DFT results

Task: estimate the HSE06 hybrid DFT result for tetragonal ordered Hf$_{0.5}$Zr$_{0.5}$GeO$_{4}$ (P422, #89).
Answer: computed electronic band gap 5.5 eV

Task: estimate the HSEsol result for rhombohedral Ga$_{7}$AsP$_{3}$Sb$_{3}$ (R3, #146).
Answer: computed electronic band gap 1.2 eV

Q: What does r2SCAN meta-GGA give for the (11-20) surface of WC-type NbN (P-6m2) (5.8 Å film)?
A: The computed electronic band gap is 0.0 eV.
As measured, bulk NbN (Fm-3m) has a band gap of 0 eV (a metal, no gap).

Q: What does vdW-DF-C09 give for tetragonal ordered SrZr$_{0.5}$Ti$_{0.5}$O$_{3}$ (P4/mmm, #123)?
A: The computed electronic band gap is 2.3 eV.

Q: What does PBE0@PBE give for orthorhombic HfGeSn$_{2}$O$_{8}$ (Immm, #71)?
A: The computed electronic band gap is 3.6 eV.

Task: estimate the PW91 result for a (001)-oriented surface of FeSi-type OsSi (P2$_{1}$3, #198) (7.1 Å film).
Answer: computed electronic band gap 0.0 eV
Experiment gives bulk OsSi (cubic FeSi type, P213) a band gap of 0.34 eV (300 K).

Task: estimate the HSE06@PBE result for monoclinic ordered Cd$_{0.2}$Zn$_{0.8}$S$_{0.6}$Se$_{0.4}$ (Cm, #8).
Answer: computed electronic band gap 2.5 eV

Task: estimate the HSE06@PBE result for orthorhombic In$_{2}$AlN$_{3}$ (indium aluminum nitride) (Cmc2$_{1}$, #36).
Answer: computed electronic band gap 2.0 eV

Q: What does GW (G0W0 from PBE) give for rhombohedral ScGaAl$_{2}$O$_{6}$ (scandium gallium aluminum oxide) (R3, #146)?
A: The computed electronic band gap is 7.0 eV.

Q: What does PW91 give for a (100)-oriented surface of tetragonal CaBe$_{2}$Ge$_{2}$ (calcium beryllium germanide) (P4/nmm, #129) (8.1 Å film)?
A: The computed electronic band gap is 0.0 eV.

Q: What does DFT (PBEsol) give for HfTiS4 (P2/m)?
A: The computed electronic band gap is 0.2 eV.

Q: What does PBE+D4 give for a (100)-oriented surface of monoclinic CaMgH$_{4}$ (calcium magnesium hydride) (P2$_{1}$/m, #11) (5.8 Å film)?
A: The computed electronic band gap is 2.8 eV.